GGA-PBEsol gives Au₅In₃O₄ (C2/m) a mean bond length between the Au site and its 2 nearest neighbours of 2.036 Å.
B3LYP gives MnLiF₃ (R-3) (-1.5% biaxial strain in the (11-20) plane) a net magnetization of 0.00 μB per atom.
LDA predicts that tetragonal TiBaO₃ has a m_e* of 0.56 m_0. As measured, it has an electron mass of 6.5 m_e (n-type).
MACE-MPA-0 (machine-learned potential) gives Ni₆Pd₃PtMn₂ (Pmm2) a lowest optical phonon frequency at Γ (imaginary shown as negative) of 76.24 cm-1.
GGA-PBEsol predicts that MnP-type NiSi (Pnma) (-0.8% biaxial strain in the (010) plane) has an a-axis length of 5.076 Å, a b-axis length of 3.387 Å, a c-axis lattice parameter of 5.462 Å, a calculated density of 6.138 g/cm^3, a mean nearest-neighbour distance of 2.262 Å and a shortest Ni–neighbor distance in the first coordination shell of 2.262 Å. Measurements on NiSi (Pnma) find a = 5.175, b = 3.332, c = 5.609 Å (diffraction, on the paper's own axes). Measurements on unstrained NiSi (B31 (MnP type), Pnma) find a density of 5.86 g/cm³.
GGA-PBE predicts that ZrSi₃Ge₄ (Pm) has a calculated E_gap of 0.00 eV.
LDA predicts that BiCsO₃ (Pm-3m) has a shear modulus (VRH average) of 66.29 GPa, a VRH Young's modulus of 160.7 GPa, an elastic stiffness c11 of 198.9 GPa, an elastic stiffness c12 of 40.02 GPa, an elastic stiffness c44 of 58.74 GPa and a Poisson's ratio (Voigt–Reuss–Hill average) of 0.212.
r²SCAN gives SnSi₂Ge₃ (P3m1) (remark: doubtful: the gap is so narrow that the bands may be crossed or inverted) a calculated smallest direct gap of 0.154 eV.